{"compound": "hexagonal ZnTe", "space_group": "P6₃mc", "system": "+3% biaxial strain in the (11-20) plane, other dimensions held", "method": "DD-RSH-CAM", "calculated smallest direct gap [eV]": 2.057, "experiment": "ZnTe (P63mc): band gap = 2.3 eV (nanostructure, micro-photoluminescence of single nanowires at room temperature)"}
{"compound": "Sb₄Se₃", "space_group": "R3̄m", "method": "rVV10", "lowest optical phonon at the zone centre (negative if imaginary) [cm⁻¹]": 28.84}
{"compound": "Mn-Ni-Al compound MnNi₂Al₃", "space_group": "P4/mmm", "method": "r2SCAN", "remark": "doubtful", "lowest optical phonon at the zone centre (negative if imaginary) [cm⁻¹]": 149.3}
{"compound": "SnB₂TiSe₆", "space_group": "R3̄", "method": "HISS", "calculated smallest direct gap [eV]": 1.328, "hole mass (harmonic mean over directions) [m_e]": 0.395}
{"compound": "HfSH2", "space_group": "R3m", "method": "HSE06", "volume [Å³ per atom]": 10.9}
{"compound": "ZrTi₂S₃Se₃", "space_group": "P3m1", "method": "r2SCAN", "density of states within about 0.2 eV of the Fermi level [states/eV per atom]": 0.179}
{"compound": "TiZnGe (titanium zinc germanide)", "space_group": "P6̄m2", "method": "HSE06", "remark": "doubtful: it relaxed to a cell whose proportions differ from the given one's by over 8%", "formation energy [eV per atom]": -0.18}
{"compound": "TaPdCu", "space_group": "P-6m2", "system": "on the lattice of TaNiCu", "method": "LDA", "density of states within about 0.2 eV of the Fermi level [states/eV per atom]": 0.545, "mean Fermi velocity [10⁵ m/s]": 5.538}
{"compound": "ordered W₀.₅Mo₀.₅Si₀.₅Ge₁.₅", "space_group": "Cm", "method": "PBEsol+DMFT", "largest lasting moment of a d shell in the paramagnet [μB]": 0.057, "largest instantaneous moment of a d shell [μB]": 1.697, "mass enhancement of the quasiparticles": 1.031}
{"compound": "Nb-W-Mo compound NbWMo₄", "space_group": "P3m1", "method": "PET-MAD-S 1.6 (machine-learned potential)", "lowest optical phonon at the zone centre (negative if imaginary) [cm⁻¹]": 136.1}
{"compound": "LaPdZnSi₂ (lanthanum palladium zinc silicide)", "space_group": "I4̄m2", "method": "PET-OMAD-S (machine-learned potential)", "formation energy [eV per atom]": -0.79}
{"compound": "ordered AlP₀.₈Sb₀.₂", "space_group": "R3m", "method": "PBEsol", "bulk modulus [GPa]": 77}
{"compound": "Mg₂CdO₃ (magnesium cadmium oxide)", "space_group": "Cmcm", "system": "on the lattice of Mg2ZnO3", "method": "r2SCAN", "calculated band gap [eV]": 2.07}
{"compound": "Ni-Rh-Al compound NiRhAl₂", "space_group": "I4̄m2", "method": "r2SCAN+rVV10", "calculated band gap [eV]": 0.00}
{"compound": "Ta-Nb-W-Mo compound TaNb₂W₂Mo", "space_group": "Cmmm", "method": "PET-OMAD-S (machine-learned potential)", "remark": "without LO-TO splitting", "highest zone-center phonon [cm⁻¹]": 228}
{"compound": "ordered Lu₃Al₀.₅Ga₀.₅N", "space_group": "Fm3̄m", "method": "HSE06", "volume [Å³ per atom]": 19.8}
{"compound": "ordered Hf₀.₅Ti₁.₅N", "space_group": "Amm2", "method": "SevenNet-l3i5 (machine-learned potential)", "formation energy [eV per atom]": -1.33}
{"compound": "Cr₃Si (chromium silicide)", "space_group": "Pm3̄n", "method": "LDA", "lowest optical phonon at the zone centre (negative if imaginary) [cm⁻¹]": 216.6}
{"compound": "Sc-Au-Zn-Al compound ScAuZnAl", "space_group": "F4̄3m", "method": "HSE06", "volume [Å³ per atom]": 17.0}
{"compound": "Ta-Zr-Cr-Ru compound TaZrCrRu", "space_group": "P4mm", "system": "on the lattice of TaNbCrRu", "method": "HSE06", "lowest optical phonon at the zone centre (negative if imaginary) [cm⁻¹]": 133.9}
{"compound": "Ti-Hf-Al compound Ti₆HfAl", "space_group": "P6̄m2", "method": "MACE-MPA-0 (machine-learned potential)", "formation energy [eV per atom]": -0.08}
{"compound": "antifluorite Mg₂Si", "system": "-2% biaxial strain in the (111) plane", "method": "N12", "calculated band gap [eV]": 0.00, "experiment": "unstrained Mg2Si (cubic, Fm-3m): band gap = 0.77 eV"}
{"compound": "ordered Ti₀.₅Zr₀.₅Zn", "space_group": "Fm3̄m", "method": "PBEsol+DMFT", "largest lasting moment of a d shell in the paramagnet [μB]": 0.242, "largest instantaneous moment of a d shell [μB]": 1.743, "mass enhancement of the quasiparticles": 1.194}
{"compound": "Pt4S3Se3Te2", "space_group": "P3m1", "method": "r2SCAN+rVV10", "remark": "doubtful: the gap is so narrow that the bands may be crossed or inverted", "calculated band gap [eV]": 0.03}